1. monoclinic Ta$_2$NbVO$_{10}$ (space group Pm), N$_{O}$ (site 2 of 10), N doping level: 5%: DFT-PBEsol (remark: doubtful) calculated widest gap near the Fermi level 0.237 eV
2. 2H-molybdenum(IV) sulfide (space group P6$_3$/mmc), W$_{Mo}$, +2.4% biaxial strain in the (0001) plane, 1/8 doping: rSCAN calculated widest gap near the Fermi level 0.640 eV, calculated gap between filled and empty levels 0.640 eV
3. beta-Ga2O3 (space group C2/m): DFT (LDA) calculated widest gap near the Fermi level 2.112 eV, calculated gap between filled and empty levels 2.112 eV [experiment: band gap 4.6 eV (beta, monoclinic, powder, 300 K, diffuse reflectance)]
4. trigonal ordered AlSe$_{0.75}$S$_{0.25}$ (space group P3m1), Cd$_{Al}$ (site 4 of 4), 1 out of 16: PBE+D4 calculated widest gap near the Fermi level 0.898 eV, calculated gap between filled and empty levels 0.000 eV
5. trigonal Cd$_2$MnS$_3$ (space group P3m1), In$_{Cd}$ (site 2 of 2), In doping level: 25%: hybrid DFT (HSE06) (remark: not the ground state; doubtful: the moment doesn't fit the electron count, so bands are partly filled on this k-mesh) calculated widest gap near the Fermi level 0.264 eV, calculated gap between filled and empty levels 0.000 eV, net spin moment of the cell 9.125 μB, largest spin moment on one atom 4.511 μB
6. Sc3InN4 (space group Pmmm), Cd substituting for In, 1 in 4: MS2 (remark: doubtful) calculated widest gap near the Fermi level 0.660 eV
7. cubic Cd$_2$ZrO$_4$ (space group Fd$\bar{3}$m): DFT-PBEsol calculated widest gap near the Fermi level 1.992 eV, calculated gap between filled and empty levels 1.992 eV
8. orthorhombic Li$_2$AgCl$_3$ (space group Immm), F$_{i}^{×}$, supercell size: 30 atoms: DFT-PBEsol calculated widest gap near the Fermi level 2.861 eV, calculated gap between filled and empty levels 0.000 eV
9. HfO2 (space group P42/nmc), neutral Hf vacancy, under +1% of biaxial strain in the (001) plane, 24-atom cell: HSE06@PBE calculated widest gap near the Fermi level 3.657 eV, calculated gap between filled and empty levels 1.607 eV, net spin moment of the cell 4 μB, largest spin moment on one atom 0.411 μB [experiment: undoped HfO2 (phase not stated): band gap 5.5 eV (approximate)]
10. reidite (ZrSiO4) (space group I41/a), In substituting for Zr, 25% In: hybrid DFT (HSE06) calculated widest gap near the Fermi level 5.577 eV, calculated gap between filled and empty levels 0.000 eV [experiment: undoped ZrSiO4 (body-centred tetragonal, I41/amd): band gap 6.5 eV (approximate)]
11. monoclinic ordered Si$_{0.5}$Ge$_{2.5}$N$_4$ (space group Pm): DFT-PBEsol calculated widest gap near the Fermi level 2.470 eV, calculated gap between filled and empty levels 2.470 eV
12. CdZn7S8 (space group P3m1), Ag substituting for Cd, 1 in 4: r2SCANh (remark: doubtful) calculated widest gap near the Fermi level 2.117 eV, net spin moment of the cell 1 μB, largest spin moment on one atom 0.172 μB
13. B-tantalum(V) oxide: DFT (r2SCAN) calculated widest gap near the Fermi level 3.606 eV, calculated gap between filled and empty levels 3.606 eV [experiment: Ta2O5 (phase not stated): band gap 4.0 eV (approximate)]
14. LiH2OBr (space group Cmcm): HSE06@PBE calculated widest gap near the Fermi level 5.807 eV, calculated gap between filled and empty levels 5.807 eV
15. trigonal ordered GaTe$_{0.25}$Se$_{0.5}$S$_{0.25}$ (space group P3m1): hybrid DFT (HSE06) calculated widest gap near the Fermi level 1.342 eV, calculated gap between filled and empty levels 1.342 eV
16. 4H-carborundum, C$_{i}^{×}$, supercell size: 72 atoms: DFT-PBEsol calculated widest gap near the Fermi level 0.926 eV, calculated gap between filled and empty levels 0.000 eV [experiment: undoped SiC (4H, P63mc): band gap 3.23 eV (indirect)]